Simulation summary

1. KBaAlMoO6 [F-43m]: DFT (r2SCAN) volume 11.9 Å³/atom
2. Ba2Gd5Sb3Te4 [R-3m]: DFT (r2SCAN) volume 33.6 Å³/atom
3. Sc2SeS2 [Immm], interstitial H: r²SCAN, against HSE06's band edges defect's donor level, below the conduction-band bottom 0.37 eV, defect's deepest level, from the nearer band edge 0.37 eV, defect's acceptor level, above the valence-band top 1.76 eV, formation energy of interstitial H⁺ at the valence-band top -0.01 eV
4. CaPbMg14Te16 [Pmm2]: DFT (r2SCAN) theoretical band gap 1.85 eV
5. Ag3VS4 [P-43m]: r²SCAN+rVV10 net magnetic moment 0.00 μB/atom
6. BiScTiO6 [I4]: DFT (r2SCAN) bulk modulus 90 GPa
7. Pt6In [P63/m]: DFT (r2SCAN) volume 15.9 Å³/atom
8. Ba2GeO4 [Pnma]: DFT (r2SCAN) formation energy -2.72 eV/atom
9. Bi4TiSi2O12 [I-42d]: DFT (r2SCAN) net magnetic moment 0.00 μB/atom
10. Tb2Tc3Ga [R-3m]: DFT (r2SCAN) density 10.33 g/cm³, energy above competing phases -35 meV/atom, states at Fermi level 0.59 per eV per atom
11. Fe [Fmmm]: DFT (r2SCAN) volume 12.3 Å³/atom; vs measured: Fe (Im-3m): volume = 11.78 Å³/atom (diffraction)
12. MnRhBi3(010) [Cmmm]: r²SCAN+rVV10 work function 4.04 eV
13. RhCuAl2(112) [Cmme]: r²SCAN+rVV10 work function 4.66 eV
14. NiCuZn2(101) [P4/mmm], spin polarization neglected: DFT (r2SCAN) work function 4.60 eV
15. Ti3N(10-11) [P6322]: DFT (r2SCAN) work function 3.18 eV
16. beta-SO3 [P21/c], (001) surface: DFT (r2SCAN) surface energy 0.03 J/m2
17. Ra3(AsO4)2 [R-3m]: hybrid DFT (HSE06) theoretical least direct gap 6.04 eV, theoretical band gap with spin-orbit coupling 5.74 eV
18. Ni3InSn4Sb [P3m1]: DFT (r2SCAN) net magnetic moment 0.00 μB/atom
19. Ni2Ge [P21/m]: DFT (r2SCAN) volume 12.0 Å³/atom
20. Ag8Ru8O27(011) [Pm]: DFT (r2SCAN) surface energy 0.65 J/m2
21. SrLaCuSe3 [Pnma]: r²SCAN, with faces that a learned potential relaxed and DFT didn't formation energy of a 5 nm particle, from slabs that a learned potential relaxed and DFT didn't -1.698 eV per atom
22. Cu16Ga7SnB8PS31 [P1]: r²SCANh theoretical band gap 1.40 eV
23. Zr2NiP2(10-10) [P63/mmc], spin polarization neglected: DFT (r2SCAN) work function 4.15 eV
24. CrZr31O15N33 [P1]: DFT (r2SCAN) bulk modulus 206 GPa